| Formula | Symmetry | Theory | Remark | Volume [Å^3/atom] | experimental value |
|---|---|---|---|---|---|
| Pd₂Ga intermetallic | Pnma | r²SCAN+rVV10 | - | 14 | volume 14.54 Å³/atom (diffraction) |
| 2H-MoSe₂ | - | RPBE | it relaxed far from the starting structure | 28 | - |
| zinc-blende HgTe | - | PBE0 | - | 35 | volume 33.70 Å³/atom (diffraction) |
| K₂B₄O₇ | P-1 | MACE-MPA-0 (a learned potential that was trained on PBE), at its own relaxed structure and not DFT's | - | 13 | volume 11.92 Å³/atom (diffraction) |
| diaspore (AlO(OH)) | Pnma | B3LYP | - | 8 | volume 7.37 Å³/atom (diffraction) |
| Ta₄AlC₃ MAX phase | - | r2SCAN meta-GGA | - | 13 | volume 12.64 Å³/atom (293 K, diffraction) |
| Re₂Al intermetallic | I4/mmm | MACE-MPA-0 (a learned potential that was trained on PBE), at its own relaxed structure and not DFT's | - | 14 | - |
| Cs₅P₅Se₁₂ | P-4 | MS2 | - | 35 | volume 33.46 Å³/atom (292 K, diffraction) |
| orthorhombic VIr | - | optB88-vdW | - | 14 | volume 13.67 Å³/atom (diffraction) |
| CdI2-type MnI₂ | - | r²SCAN+rVV10 | - | 33 | - |
| YInO3 | P63cm | r²SCANh | - | 14 | volume 13.86 Å³/atom (diffraction) |
| A15 Mo3Al | Pm-3n | r²SCAN+rVV10 | - | 15 | - |
| cubic HgF₂ | - | DFT (PBEsol) | - | 14 | volume 14.17 Å³/atom (diffraction) |
| K2CuNbS4 | Fddd | r2SCAN meta-GGA | - | 27 | volume 26.50 Å³/atom (diffraction) |
| Zr₅Ge₃ (zirconium germanide) | P6₃/mcm | MACE-MPA-0 (a learned potential that was trained on PBE), at its own relaxed structure and not DFT's | - | 20 | - |
| wurtzite-stannite Cu2CdGeS4 | Pmn21 | SCAN | - | 20 | volume 19.85 Å³/atom (diffraction) |
| antifluorite Na₂Se | - | r²SCAN+D4 | - | 26 | volume 26.31 Å³/atom (diffraction) |
| Sr2CdGe2OS6 | P-421m | HSE06 hybrid DFT | - | 24 | - |
| Tl₂CeP₂S₇ | P2₁/c | HSE06 hybrid DFT | - | 27 | volume 25.06 Å³/atom (175 K, diffraction) |
| NaV₂O₄ (sodium vanadium oxide) | C2/c | HSEsol | - | 11 | volume 11.58 Å³/atom (293 K, diffraction) |
| LiBH₄ | Pnma | BLYP | it relaxed far from the starting structure | 9 | - |
| Bi₂ZnB₂O₇ | Pba2 | revPBE | - | 13 | volume 12.13 Å³/atom (293 K, diffraction) |
| orthorhombic Cr₇C₃ | - | PET-OMATPES (a learned potential that was trained on r²SCAN), at its own relaxed structure and not DFT's | - | 9 | volume 9.63 Å³/atom (diffraction) |
| trigonal Te | - | vdW-DF3-opt2 | - | 33 | volume 33.77 Å³/atom (diffraction) |